Simulation summary

At the r2SCAN meta-GGA level, Rb2BiSbO4 (C2, no. 5) (-3% uniaxial deformation along [100]) shows a static dielectric constant of 10.4.
At the HSE06 hybrid DFT level, rock-salt InN (Fm-3m) (-2.4% biaxial strain in the (110) plane, other dimensions held) (remark: without LO-TO splitting) shows a highest zone-center phonon of 365 cm-1. Experimentally, InN (F-43m) has a highest zone-centre phonon of 457 cm⁻¹ (film, Raman scattering).
At the r2SCAN+rVV10 level, Pb2Cd2SeSTe2 (Pm, no. 6) (remark: doubtful) shows an electron effective mass of 0.18 m_e.
According to r2SCAN meta-GGA, the iron cadmium selenide FeCd3Se4 (P-42m, no. 111) has an elastic constant C44 of 23.84 GPa, a largest spin moment on one atom of 3.462 μB, a Poisson's ratio (Hill average) of 0.365, a longitudinal speed of sound in a polycrystal of 3.733 km/s, a transverse speed of sound in a polycrystal of 1.720 km/s and an elastic Debye temperature of 191.7 K.
At the r2SCAN meta-GGA level, Zr2SbS (R3m, no. 160) shows a resistivity at 300 K of 38.0 μΩ cm.
At the PET-OMat-S (machine-learned potential) level, Ga3Al2AsBi4 (Imm2, no. 44) shows a shear modulus (Hill average) of 23.14 GPa, a Young's modulus (Hill average) of 57.95 GPa, a Poisson's ratio (Hill average) of 0.253, a longitudinal speed of sound in a polycrystal of 3.361 km/s, a transverse speed of sound in a polycrystal of 1.934 km/s and an elastic Debye temperature of 202.4 K.
According to HSE06 hybrid DFT, ZrPd3B (Pm-3m) has a calculated band gap of 0.00 eV.
According to DFT (PBEsol), the bismuth ruthenium aluminum oxide Bi2RuAlO6 (R-3, no. 148) has a density of states within about 0.4 eV of the Fermi level of 0.398 states/eV per atom, a spin polarisation near the Fermi level of -56.21 %, a shear modulus (Hill average) of 59.22 GPa, a Young's modulus (Hill average) of 158.1 GPa, an elastic constant C11 of 274.4 GPa and an elastic constant C12 of 192.5 GPa.
At the PET-OMAD-S (machine-learned potential) level, CsCl-type YAg shows a bulk modulus of 68 GPa. In experiments on it, the bulk modulus is 70.1 GPa (single crystal, from measured single-crystal elastic constants).
According to r2SCAN meta-GGA, Si4Ge3Sn (Pm, no. 6) has a lowest optical phonon at the zone centre (negative if imaginary) of 55.32 cm⁻¹.
According to r2SCAN meta-GGA, the La-Hf-Zn compound LaHf2Zn (P4/mmm, no. 123) has a volume of 22.6 Å³/atom.
At the optPBE-vdW level, Zr2Te (P63/mmc) (remark: without LO-TO splitting) shows a highest zone-center phonon of 228 cm-1.
According to GFN1-xTB (tight binding), tetradymite-type Bi2Te2Se (+3% uniaxial deformation along [1-100]) (remark: without LO-TO splitting) has a highest zone-center phonon of 175 cm-1. As measured, unstrained Bi2Te2Se (R-3m) has a highest zone-centre phonon of 157.7 cm⁻¹ (8 K, Raman scattering).
At the r2SCAN meta-GGA level, MgAg2SiS4 (I-4) shows a lattice constant a of 5.711 Å, a lattice constant c of 10.63 Å, a density of 3.798 g/cm³ and a mean distance to the nearest neighbour of 2.282 Å.
At the DFT (PBEsol) level, InGa4PAs4 (R3m) (-0.75% biaxial strain in the (0001) plane) shows a volume of 22.9 Å³/atom.
At the LDA+SOC level, the cesium sodium tantalum selenide Cs2NaTaSe4 (I-42m, no. 121) shows a volume of 31.9 Å³/atom.
At the r2SCAN+SOC level, the Mg-Nb-Pt compound MgNbPt2 (P4/mmm, no. 123) shows a density of states within about 0.2 eV of the Fermi level of 0.379 states/eV per atom.
According to MACE-MPA-0 (machine-learned potential), NaLiSO4 (I-4, no. 82) has a shear modulus (Hill average) of 13.59 GPa, a Young's modulus (Hill average) of 36.33 GPa, an elastic constant C11 of 58.13 GPa, an elastic constant C12 of 27.42 GPa, an elastic constant C13 of 29.27 GPa and an elastic constant C33 of 47.28 GPa.
At the r2SCAN+SOC level, the Hf-Co compound Hf2Co (I4/mcm, no. 140) shows a density of states within about 0.4 eV of the Fermi level of 0.926 states/eV per atom.
At the DFT (PBEsol) level, the Nb-V-W compound NbVW (Imma, no. 74) shows a lowest optical phonon at the zone centre (negative if imaginary) of 135.5 cm⁻¹, an electron-phonon coupling constant λ of 0.263 and an electrons' mean free path at 300 K of 11.04 nm.
At the HSE06 hybrid DFT level, Sc2AlN3 (Immm) (-1.5% uniaxial strain along [001]) shows a volume of 10.3 Å³/atom.
At the r2SCAN meta-GGA level, Co2Cu2Al (I4/mmm) (remark: doubtful: it relaxed to a cell whose proportions differ from the given one's by over 8%) shows a density of states within about 0.2 eV of the Fermi level of 0.317 states/eV per atom, a spin polarisation near the Fermi level of 0.60 %, a shear modulus (Hill average) of 60.98 GPa, a Young's modulus (Hill average) of 162.2 GPa, an elastic constant C11 of 241.8 GPa and an elastic constant C12 of 97.41 GPa.
According to r2SCAN meta-GGA, the La-Ca compound LaCa (R-3m, no. 166) has a resistivity times mean free path, ρλ (in the basal plane) of 10.88 10⁻¹⁶ Ω m² and a resistivity times mean free path, ρλ (along c) of 14.50 10⁻¹⁶ Ω m².
At the MACE-MPA-0+D3(BJ) (machine-learned potential) level, Sr2Bi2O2S3 (C2/m, no. 12) shows a formation energy of -1.73 eV/atom.